{"formula": "Ga4Al3As6Sb", "sg": "I-4m2, No. 119", "xc": "PBEsol+D3(BJ)", "formation energy [eV/atom]": -0.26}
{"formula": "ZrNb2", "sg": "Fmmm, No. 69", "xc": "PET-OMAD-S (machine-learned potential)", "volume [Å³/atom]": 18.9}
{"formula": "(11-20) GeSiCSn surface", "sg": "R3m, No. 160", "case": "thickness t = 5.6 Å", "xc": "PBEsol", "surface energy [J/m2]": 1.23}
{"formula": "Li4Zn4As3P", "sg": "P-43m", "xc": "HSE06", "computed widest gap near the Fermi level [eV]": 1.604, "computed gap between filled and empty levels [eV]": 1.604}
{"formula": "Ga2TeSe", "sg": "P3m1, No. 156", "xc": "LDA", "computed smallest direct gap [eV]": 0.288, "experimental value": "GaTe0.5Se0.5 (alloy, monoclinic, C2/m): band gap 1.8 eV (nanostructure, photoluminescence)"}
{"formula": "WMoS2Se2", "sg": "P3m1, No. 156", "case": "neutral Mo-on-Se antisite defect (MoSe) (next to 3 Mo), -1.5% biaxial strain in the (0001) plane, 24-atom supercell", "xc": "r2SCAN", "net spin moment of the cell [μB]": 2, "largest spin moment on one atom [μB]": 1.820}
{"formula": "15R-SiC", "sg": "R3m", "case": "neutral Si vacancy (site 2 of 5), 70-atom cell", "xc": "r2SCAN", "net spin moment of the cell [μB]": 2, "largest spin moment on one atom [μB]": 0.385}
{"formula": "Co3Ag3Sb2", "sg": "P4mm, No. 99", "xc": "r2SCAN+rVV10", "density of states within about 0.4 eV of the Fermi level [states/eV per atom]": 0.525, "spin polarisation near the Fermi level [%]": -50.80, "largest spin moment on one atom [μB]": 2.048}
{"formula": "CsRbCd2F6", "sg": "Fm-3m", "xc": "HSE06@PBE", "computed band gap [eV]": 5.10}
{"formula": "LiSi2N3", "sg": "Cmc2_1, No. 36", "case": "substitutional Sb impurity at the Si site (SbSi), 1 out of 12", "xc": "PET-OMat-S (machine-learned potential)", "substitution energy [eV]": 5.75}
{"formula": "GeSi2N4", "sg": "Pm, No. 6", "xc": "PBE", "mean distance from Ge to its 4 nearest neighbours [Å]": 1.838}
{"formula": "(10-10) wurtzite zinc sulphide surface", "sg": "P6_3mc, No. 186", "case": "thickness t = 10.0 Å", "xc": "PBE+D3", "ionization potential [eV]": 6.05, "experimental value": "ZnS (phase not stated): ionisation energy 7.6 eV"}
{"formula": "Li6SbAs", "sg": "Amm2, No. 38", "xc": "r2SCAN", "hole mass (harmonic mean over directions) [m_e]": 0.482}
{"formula": "BAlN2", "sg": "Pmn21", "case": "(100) surface, 4.2 Å film", "xc": "PBE0@PBE", "computed smallest direct gap [eV]": 4.331}
{"formula": "(010) InAlN2 surface", "sg": "Pmc2_1, No. 26", "case": "thickness t = 17.3 Å", "xc": "PBEsol", "ionization potential [eV]": 5.24}
{"formula": "MgO (magnesia)", "xc": "HSE06", "computed widest gap near the Fermi level [eV]": 6.482, "computed gap between filled and empty levels [eV]": 6.482, "experimental value": "band gap 7.8 eV"}
{"formula": "ScNbS4", "sg": "P2/m, No. 10", "case": "atomically thin sheet, 1-layer-thick film", "xc": "PBE+D3(BJ)", "formation energy [eV/atom]": -1.27}
{"formula": "Hf2SnSiO8", "sg": "I-4m2, No. 119", "xc": "PBE", "hole mass (harmonic mean over directions) [m_e]": 3.630}
{"formula": "InGaN2", "sg": "Cm, No. 8", "xc": "PET-OMAD-S (machine-learned potential)", "volume [Å³/atom]": 13.4}
{"formula": "(010) SnSi5 surface", "sg": "Imm2, No. 44", "case": "11.9 Å film with H-terminated surfaces", "xc": "HSE06@PBE", "electron affinity [eV]": 3.37}
{"formula": "Ni3Cl5Br", "sg": "Cm, No. 8", "case": "atomically thin sheet, 1-layer-thick film", "xc": "rev-vdW-DF2", "mean distance to the nearest neighbour [Å]": 2.397, "height between the outermost atoms [Å]": 2.841, "lattice constant a [Å]": 3.478, "lattice constant b [Å]": 18.05}
{"formula": "Hf2Au", "case": "(001) film, about 12 Å thick", "xc": "PBEsol", "work function [eV]": 4.11}
{"formula": "(001) CoNi2Si6 surface", "sg": "Immm, No. 71", "case": "thickness t = 17.0 Å", "xc": "MACE-MPA-0 (machine-learned potential)", "surface energy [J/m2]": 1.33}
{"formula": "Li3In", "sg": "I4/mmm, No. 139", "case": "neutral Li vacancy (VLi) (site 2 of 2), 32-atom supercell", "xc": "r2SCAN", "mean outward shift of the defect site's first shell of neighbours [Å]": -0.040, "largest shift of a host atom [Å]": 0.076}
{"formula": "NaLiTaNbO6", "sg": "R3, No. 146", "case": "neutral Nb vacancy (VNb), 40-atom supercell", "xc": "r2SCAN+rVV10", "computed widest gap near the Fermi level [eV]": 1.902, "computed gap between filled and empty levels [eV]": 0.444}
{"formula": "Zr4Co4BiSb3", "sg": "P-43m, No. 215", "xc": "PBE", "density [g/cm³]": 8.479, "mean distance to the nearest neighbour [Å]": 2.642, "lattice constant a [Å]": 6.128, "mean distance from Bi to its 4 nearest neighbours [Å]": 2.688, "mean distance from Sb to its 4 nearest neighbours [Å]": 2.642}
{"formula": "BiSbSeTe2", "sg": "Pm, No. 6", "xc": "HSE06", "computed smallest direct gap [eV]": 0.370}
{"formula": "C (carbon)", "sg": "R-3m, No. 166", "case": "atomically thin sheet, thickness of 2 layers", "xc": "LDA", "remark": "doubtful", "work function [eV]": 4.64, "experimental value": "C (graphene, P63/mmc): work function 4.6 eV (monolayer)"}
{"formula": "(11-20) GaBSb2 surface", "sg": "R3m, No. 160", "case": "thickness t = 6.0 Å", "xc": "PBEsol", "work function [eV]": 4.07}
{"formula": "Mo5Ge3", "sg": "I4/mcm", "xc": "RPBE", "density of states within about 0.4 eV of the Fermi level [states/eV per atom]": 0.678}
{"formula": "Ge2SSe", "sg": "P21/m", "case": "sheet, 4 layers", "xc": "PBEsol", "ionization potential [eV]": 4.87, "experimental value": "Ge2SSe (alloy, Pnma): ionisation energy 5.6 eV (XPS)"}
{"formula": "(100) melilite-type La2Si3N4O3 surface", "case": "thickness t = 7.8 Å", "xc": "WC", "ionization potential [eV]": 3.87}